Computed values

PET-MAD-S 1.6 (machine-learned potential) predicts that alpha-Ti [No. 194] ((0001)-plane biaxial strain: +1.6%) has a volume per atom of 17.8 Å^3/atom. In the lab, unstrained Ti (P63/mmc) shows a volume of 17.64 Å³/atom (diffraction).

PBEsol+D3(BJ) gives ordered AlP₀.₅Sb₀.₅ [No. 115] a volume per atom of 23.8 Å^3/atom.

PBEsol predicts that rock salt BaS [No. 225] has a volume per atom of 32.0 Å^3/atom. In experiments on it, the volume is 32.58 Å³/atom (diffraction).

PBEsol predicts that CaCuO2 [P4/mmm] (at 10 GPa) has a volume per atom of 10.7 Å^3/atom.

PET-OMat-S+D3(BJ) (machine-learned potential) predicts that K2 Te1 [No. 225] has a volume per atom of 44.1 Å^3/atom. As measured, K2 Te1 (Fm-3m) has a volume of 46.50 Å³/atom (diffraction).

PET-MAD-S 1.6 (machine-learned potential) predicts that Cd2 S2 Se1 Zn1 [No. 119] has a volume per atom of 24.3 Å^3/atom.

r2SCAN gives NaCl-type LaP (uniaxial [001] strain of +0.75%) a volume per atom of 28.1 Å^3/atom. When unstrained LaP (Fm-3m) is measured, the volume is 27.34 Å³/atom (diffraction).

r²SCAN+rVV10 gives rock salt ScN (2 GPa) a volume per atom of 11.3 Å^3/atom. In experiments on ScN (Fm-3m) at ambient pressure, the volume is 10.94 Å³/atom (diffraction).